Task: estimate the r²SCAN result for hexagonal Pd2CuSn in No. 187.
Answer: volume 18.0 Å³ per atom

Task: estimate the PBE result for orthorhombic GeSi2N4 in No. 74 (-0.8% biaxial strain in the (001) plane).
Answer: volume 8.9 Å³ per atom

Q: What does PET-OMat-S (machine-learned potential) give for cotunnite-type ThO2?
A: The volume is 13.9 Å³ per atom.
When ThO2 (Fm-3m) is measured, the volume is 14.63 Å³/atom (diffraction).

Task: estimate the PBEsol result for rhombohedral MnZn4Se5 in No. 160.
Answer: volume 22.8 Å³ per atom

Task: estimate the r²SCAN+D3(BJ) result for 3R-WS2 in No. 160 (+1% uniaxial strain along [0001]).
Answer: volume 18.1 Å³ per atom
In experiments on unstrained WS2 (R3m), the volume is 17.74 Å³/atom (diffraction).

Task: estimate the LDA result for sphalerite ZnSe (-1.5% biaxial strain in the (001) plane).
Answer: volume 21.5 Å³ per atom
Experimentally, unstrained ZnSe (F-43m) has a volume of 22.76 Å³/atom (diffraction).

Q: What does PET-OMat-S (machine-learned potential) give for zinc-blende InAs?
A: The volume is 29.7 Å³ per atom.
Measurements on InAs (F-43m) find a volume of 27.79 Å³/atom (diffraction).

Q: What does PET-OMat-S (machine-learned potential) give for tetragonal BaPdF4 in No. 140?
A: The volume is 18.1 Å³ per atom.

Task: estimate the PET-MAD-S 1.6 (machine-learned potential) result for orthorhombic Ag2ClBr in No. 74 (+2.4% biaxial strain in the (001) plane).
Answer: volume 23.1 Å³ per atom

Task: estimate the PBE result for tetragonal LuNbO4 in No. 115.
Answer: volume 11.2 Å³ per atom

Q: What does PBEsol give for tetragonal BaSr2Ti3O9 in No. 123?
A: The volume is 12.0 Å³ per atom.

Q: What does PBE give for cubic TiAs in No. 225?
A: The volume is 17.5 Å³ per atom.

Q: What does CHGNet 0.3.0 (machine-learned potential) give for tetragonal Sr2CaSn3O9 in No. 123 (at 4.5 GPa)?
A: The volume is 13.4 Å³ per atom.

Task: estimate the r²SCAN result for cubic CaZrO3 in No. 221 (at 1.5 GPa).
Answer: volume 13.8 Å³ per atom
When CaZrO3 (Pm-3m) at ambient pressure is measured, the volume is 12.99 Å³/atom (diffraction).

Q: What does PBE give for TaCrN2 in P-6?
A: The volume is 10.3 Å³ per atom.

Q: What does PBEsol give for monoclinic Ga2AlPAs2 in No. 5 (+1.5% biaxial strain in the (001) plane)?
A: The volume is 22.2 Å³ per atom.